DFT results

## orthorhombic MgCoGeO4 [No. 74], aluminum-on-germanium substitution (AlGe), 1 out of 4
PBEsol results
remark: doubtful
total magnetization of the cell: 0.000 Bohr magnetons
highest spin moment of any atom: 2.427 Bohr magnetons

## inverse perovskite Ti3AlN
PBE results
lattice parameter a: 4.128 angstrom
crystallographic density Dx: 4.359 g/cc
mean nearest-neighbour (NN) spacing: 2.235 angstrom
mean nearest-neighbour (NN) distance of aluminum for a coordination number of 12: 2.919 angstrom
experimental value: a = 4.11 Å (cubic antiperovskite)

## tetragonal ZrCuInBi [No. 129], (100)-oriented surface, 6.3 Å slab
PBE results
mean nearest-neighbour (NN) spacing: 2.865 angstrom
z_max − z_min of the slab's atomic positions: 4.652 angstrom
shortest interatomic contact: 2.699 angstrom

## rutile iridium dioxide, (100)-oriented surface, 11.4 Å slab
PBE results
E_vac − EF: 6.17 eV

## alpha-LiAlO2 [R-3m], (11-20) surface, 5.6 Å film
rSCAN results
remark: doubtful: it includes the strain energy of another functional's geometry
E_surf: 2.22 J m⁻²

## ScAlO3 perovskite [Pnma], As substituting for O (site 1 of 2), 8.33% As
PBE results
remark: doubtful
total magnetization of the cell: 0.499 Bohr magnetons
highest spin moment of any atom: 0.153 Bohr magnetons

## ScTeCl, silicon-on-scandium substitution (SiSc) in a sheet, 8.33% Si-doped, at an in-plane biaxial strain of +1%
HSE06 results
remark: doubtful
ionisation energy: 5.08 eV

## monoclinic ZrTi2N3 [No. 15]
MACE-MPA-0 (machine-learned potential) results
Debye temperature from elastic constants: 690.4 K

## Hf3ZrSe5S3, sheet
rev-vdW-DF2 results
formation enthalpy: -1.46 eV per atom

## monoclinic ordered Ga0.5Al0.5Sb [No. 8], (010)-oriented surface, 6.6 Å slab
HSE06@PBE results
conduction band minimum below the vacuum level: 4.47 eV

## tetragonal CsFe2As2 [No. 139], (101)-oriented surface, 3.6 Å slab
PBE results
E_vac − EF: 4.02 eV
experimental value: CsFe2As2 (122-type iron arsenide, I4/mmm): work function = 1.3 eV ((001) face, photoemission spectroscopy)

## hexagonal CrFeB4 [No. 187], cobalt-on-iron substitution (CoFe), 1 out of 4
WC results
mean density of states in a window of roughly ±0.4 eV centred on EF: 0.474 states/eV per atom

## WC-type NbN [P-6m2], (11-20) surface, 4.4 Å film
PBEsol results
mean density of states in a window of roughly ±0.2 eV centred on EF: 0.791 states/eV per atom

## triclinic HfTiSiGe [No. 1], neutral missing germanium atom (VGe) (next to 3 Hf, 2 Si and 4 Ti), cell size N_atoms = 32
PBE results
mean density of states in a window of roughly ±0.4 eV centred on EF: 0.495 states/eV per atom

## rhombohedral Zr3CN [No. 161], neutral carbon-on-nitrogen antisite defect (CN), cell size N_atoms = 30
r²SCAN results
mean radial shift ⟨Δr⟩ of the defect's first neighbours (negative if inward): 0.018 angstrom
greatest distance moved by any host atom: 0.028 angstrom

## orthorhombic ordered W0.5Mo0.5O3 [No. 63], tantalum-on-tungsten substitution (TaW), 1 out of 4
PBEsol results
lattice parameter a: 7.571 angstrom
b lattice parameter: 7.875 angstrom
unit cell dimension c: 7.539 angstrom
average distance from the dopant site to its 5 nearest neighbors: 1.937 angstrom
volume change per atom: 0.745 %

## ordered Ga0.5Al0.5N, film, in (100) orientation,, t_film ≈ 10 Å, surface ∥ parent {11-20}_hex, In replacing the outermost Al
PBE results
conduction band minimum below the vacuum level: 4.03 eV

## cubic Mn2IrGe [No. 216], (110)-oriented surface, 6.2 Å slab
LDA results
remark: doubtful
net magnetic moment μ: 1.03 Bohr magnetons per atom

## tetragonal calcium copper oxychloride [No. 139], (100)-oriented surface, 9.6 Å slab
r²SCAN results
E_vac − EF: 4.53 eV

## monoclinic titanium trisulfide [No. 11]
PET-OMAD-S+D3(BJ) (machine-learned potential) results
cell volume per atom: 16.7 A^3/atom
experimental value: volume = 18.12 Å³/atom (293 K, diffraction)

## hexagonal-diamond germanium [No. 194], (11-20)-oriented surface, d_slab = 10.0 Å, hydrogen termination
LDA results
remark: doubtful: it includes the strain energy of another functional's geometry
surface formation energy with respect to the bulk and H2 molecules: 0.191 J m⁻²

## wurtzite cadmium telluride [No. 186]
LDA results
remark: doubtful: it includes the strain energy of another functional's geometry
formation enthalpy: -0.34 eV per atom
experimental value: CdTe (zincblende, F-43m): formation enthalpy = -100 kJ/mol, or -0.518 eV/atom

## trigonal ordered Hf0.75Zr0.25Mn2 [No. 156]
PBEsol results
remark: doubtful: the cells may be in different spin or electronic states, so their differences needn't come from the stated change
alloy formation enthalpy from the P63/mmc parent compounds ZrMn2 and HfMn2: 0.854 meV/atom

## hexagonal niobium monocarbide [No. 194], (0001)-oriented surface, 8.9 Å slab
revPBE results
mean density of states in a window of roughly ±0.2 eV centred on EF: 0.415 states/eV per atom